Simulation summary

At the r2SCAN + spin-orbit coupling level, Cu2S2Se2SiZn [C2, no. 5] shows a r2SCAN gap with the coupling of 1.23 eV. At the r2SCAN + spin-orbit coupling level, Ba2Ti3S8 [C2/m] shows a r2SCAN gap with the coupling of 0.93 eV. According to r2SCAN + spin-orbit coupling, AsTe [C2, no. 5] has a r2SCAN gap with the coupling of 0.67 eV. According to r2SCAN + spin-orbit coupling, AgBaLaTe3 [Cmcm, no. 63] has a r2SCAN gap with the coupling of 1.11 eV. At the r2SCAN + spin-orbit coupling level, As4Ba2Na4Sr [Immm, no. 71] shows a r2SCAN gap with the coupling of 0.41 eV. According to r2SCAN + spin-orbit coupling, CaLa2Ta2N6 [I4/mmm] has a r2SCAN gap with the coupling of 0.29 eV. According to r2SCAN + spin-orbit coupling, C18H10FeN4 [P-1, no. 2] has a r2SCAN gap with the coupling of 0.91 eV. According to r2SCAN + spin-orbit coupling, Bi3PSe3 [P21/m] has a r2SCAN gap with the coupling of 0.13 eV. According to r2SCAN + spin-orbit coupling, spinel S4Sc2Zn has a r2SCAN gap with the coupling of 0.90 eV. As measured, S4Sc2Zn (Fd-3m) has a band gap of 2.07 eV (powder, diffuse reflectance). According to r2SCAN + spin-orbit coupling, CeGaO6Sb [P-31c, no. 163] has a r2SCAN gap with the coupling of 1.77 eV. According to r2SCAN + spin-orbit coupling, C11H13ClN2O5S [P-1, no. 2] has a r2SCAN gap with the coupling of 2.19 eV. At the r2SCAN + spin-orbit coupling level, CdCs2S4Ti [Fddd, no. 70] shows a r2SCAN gap with the coupling of 2.53 eV. At the r2SCAN + spin-orbit coupling level, As3Ba2Pa [C2/m, no. 12] shows a r2SCAN gap with the coupling of 0.93 eV. At the r2SCAN + spin-orbit coupling level, Ag2O7S2 [P-1, no. 2] shows a r2SCAN gap with the coupling of 2.72 eV. According to r2SCAN + spin-orbit coupling, rhombohedral KNbO3 [R3m] has a r2SCAN gap with the coupling of 2.71 eV. According to r2SCAN + spin-orbit coupling, H3K5O14S5 [C2/m, no. 12] has a r2SCAN gap with the coupling of 4.24 eV. At the r2SCAN + spin-orbit coupling level, ILuS [Pmmn, no. 59] shows a r2SCAN gap with the coupling of 2.69 eV. At the r2SCAN + spin-orbit coupling level, LiSrBO3 [P21/c] shows a r2SCAN gap with the coupling of 5.16 eV. Experimentally, LiSrBO3 (P21/c) has an optical gap of 5.81 eV (powder, Gd-doped phosphor study, sol-gel, diffuse reflectance). According to r2SCAN + spin-orbit coupling, Ca2H6Os [Fm-3m, no. 225] has a r2SCAN gap with the coupling of 2.94 eV. At the r2SCAN + spin-orbit coupling level, defect chalcopyrite Al2CdS4 [I-4, no. 82] shows a r2SCAN gap with the coupling of 3.36 eV. Measurements on it find a band gap of 3.82 eV (single crystal, 295 K, transmittance and reflectance). At the r2SCAN + spin-orbit coupling level, Ca6ClNSn2 [Fm-3m, no. 225] shows a r2SCAN gap with the coupling of 0.19 eV. According to r2SCAN + spin-orbit coupling, AgCuS [Pnma] has a r2SCAN gap with the coupling of 0.65 eV. Experiment gives AgCuS (room-temperature orthorhombic (beta), Cmc21) a band gap of 0.9 eV (optical diffuse reflectance). According to r2SCAN + spin-orbit coupling, S3SiSr [C2/m, no. 12] has a r2SCAN gap with the coupling of 3.04 eV. According to r2SCAN + spin-orbit coupling, CrLiO4Rb [P31c, no. 159] has a r2SCAN gap with the coupling of 3.26 eV. According to r2SCAN + spin-orbit coupling, C12H18O5 [P-1] has a r2SCAN gap with the coupling of 3.24 eV. According to r2SCAN + spin-orbit coupling, CaHBr2 [C2/m] has a r2SCAN gap with the coupling of 5.22 eV. According to r2SCAN + spin-orbit coupling, BiCdHK2 [P21/m, no. 11] has a r2SCAN gap with the coupling of 0.62 eV. At the r2SCAN + spin-orbit coupling level, GeO6RhSb [P-31c, no. 163] shows a r2SCAN gap with the coupling of 1.34 eV. At the r2SCAN + spin-orbit coupling level, Ba8As3PCl4 [R-3m] shows a r2SCAN gap with the coupling of 1.28 eV. At the r2SCAN + spin-orbit coupling level, C4H10N2O10Zn [C2/c, no. 15] shows a r2SCAN gap with the coupling of 3.97 eV. At the r2SCAN + spin-orbit coupling level, MoS2Se2W [P-6m2, no. 187] shows a r2SCAN gap with the coupling of 0.87 eV. In experiments on MoS2Se2W (alloy, P63/mmc), the optical gap is 1.74 eV (nanostructure, UV-Vis absorbance). According to r2SCAN + spin-orbit coupling, C10H14N2O8P2Zn2 [P21/c, no. 14] has a r2SCAN gap with the coupling of 3.03 eV.